Calculated properties

Crystal & Symmetry & System & experiment & Method & Remark & Result \\
\hline
Ti$_3$Fe$_4$Al$_4$ & Immm & - & - & GGA-PBE & - & unit cell dimension a 4.102 angstrom; b 5.692 angstrom; c 13.28 angstrom \\
GeSi2O6 & C2 & - & - & GGA-PBEsol & - & unit cell dimension a 8.666 angstrom; b 4.931 angstrom; c 5.511 angstrom; density ρ 3.170 g/cm³; average nearest-neighbor distance ⟨d$_{NN}$⟩ 1.639 angstrom; lattice parameter β (conventional cell) 90.64 ° \\
IrO$_2$ (iridium(IV) oxide) & P4$_2$/mnm & +1% uniaxial deformation along [001] & unstrained IrO2 (P42/mnm): a = 4.498, c = 3.154 Å (powder, X-ray diffraction peak positions); unstrained IrO2 (tetragonal, P42/mnm): density 11.7 g/cm³ (298 K) & r²SCAN & - & unit cell dimension a 4.472 angstrom; c 3.193 angstrom; density ρ 11.66 g/cm³; average nearest-neighbor distance ⟨d$_{NN}$⟩ 1.958 angstrom; minimum first-shell coordination distance d$_{min}$ of Ir 1.958 angstrom; longest Ir–neighbour distance in the first coordination sphere 2.000 angstrom \\
VNI & Cmmm & at a pressure of 6 GPa & - & GGA-PBE & - & unit cell dimension a 6.403 angstrom; b 9.858 angstrom; c 3.108 angstrom; density ρ 6.494 g/cm³; average nearest-neighbor distance ⟨d$_{NN}$⟩ 2.185 angstrom; mean distance d$_{avg}$ of the 3 nearest atoms from the I site 2.703 angstrom \\
HgTe & P63/mmc & - & - & GGA-PBE & doubtful & unit cell dimension a 4.868 angstrom; c 7.370 angstrom \\
Mo$_4$S$_7$Se & P3m1 & -1.5% isotropic strain within the (0001) plane & - & PBE+D3(BJ) & - & unit cell dimension a 3.116 angstrom; c 24.42 angstrom; density ρ 5.558 g/cm³; average nearest-neighbor distance ⟨d$_{NN}$⟩ 2.401 angstrom; minimum first-shell coordination distance d$_{min}$ of Mo 2.384 angstrom; longest Mo–neighbour distance in the first coordination sphere 2.507 angstrom \\
B1 hafnium(III) nitride & - & - & a = 4.524 Å (B1 (NaCl)), density 14 g/cm³ (theoretical density) & GGA-PBEsol & - & unit cell dimension a 4.501 angstrom; density ρ 14.02 g/cm³; average nearest-neighbor distance ⟨d$_{NN}$⟩ 2.251 angstrom; minimum Hf–neighbor distance d$_{min}$ 2.251 angstrom \\
SnGe & R-3m & - & - & r²SCAN & - & unit cell dimension a 4.335 angstrom; c 21.48 angstrom; density ρ 5.452 g/cm³; average nearest-neighbor distance ⟨d$_{NN}$⟩ 2.626 angstrom; minimum first-shell coordination distance d$_{min}$ of Ge 2.603 angstrom; longest Ge–neighbour distance in the first coordination sphere 2.650 angstrom \\
Li$_2$NbBiO$_6$ & R-3 & +2.25% isotropic strain within the (0001) plane & - & GGA-PBE & - & unit cell dimension a 5.384 angstrom; c 14.16 angstrom; density ρ 5.768 g/cm³; average nearest-neighbor distance ⟨d$_{NN}$⟩ 2.018 angstrom; minimum first-shell coordination distance d$_{min}$ of O 2.002 angstrom; longest O–neighbour distance in the first coordination sphere 2.147 angstrom \\
marcasite ferrous disulfide & Pnnm & - & a = 4.445, b = 5.425, c = 3.386 Å (diffraction, on the paper's own axes), density 4.9 g/cm³ (marcasite) & GGA-PBE & - & unit cell dimension a 4.437 angstrom; b 5.411 angstrom; c 3.390 angstrom; density ρ 4.895 g/cm³; average nearest-neighbor distance ⟨d$_{NN}$⟩ 2.228 angstrom; minimum first-shell coordination distance d$_{min}$ of S 2.228 angstrom \\
WReS$_2$Se$_2$ & Pm & +3% isotropic strain within the (001) plane & - & PBE+D3(BJ) & - & unit cell dimension a 5.716 angstrom; b 3.281 angstrom; c 12.25 angstrom; density ρ 8.558 g/cm³; average nearest-neighbor distance ⟨d$_{NN}$⟩ 2.441 angstrom; minimum first-shell coordination distance d$_{min}$ of S 2.365 angstrom \\
CrMoO6 & P4/mmm & at 7.5 GPa & - & GGA-PBEsol & - & unit cell dimension a 3.668 angstrom; c 7.275 angstrom; density ρ 4.140 g/cm³; average nearest-neighbor distance ⟨d$_{NN}$⟩ 1.807 angstrom \\